Computed values

Formula	Space group	Method	Cell volume per atom [A^3/atom]	experiment
orthorhombic nickel monosilicide	Pnma	optB88-vdW	12	volume = 12.09 Å³/atom (diffraction)
half-Heusler MgNiBi	F-43m	PBE	21	-
ScSbGe2Se5	P3m1	rVV10	25	-
trigonal ordered Cd0.25Hg0.25Zn0.5S	P3m1	PET-OMAD-S (machine-learned potential)	22	-
tetragonal SrCdF4	P4/mmm	PBEsol	14	-
defect chalcopyrite cadmium indium selenide	I-4	PBEsol	28	-
WZ aluminum arsenide	-	MS2	23	AlAs (F-43m): volume = 22.67 Å³/atom (diffraction)
tetragonal ordered Si0.25Ge0.75O2	P-4m2	MACE-MPA-0 (machine-learned potential)	20	-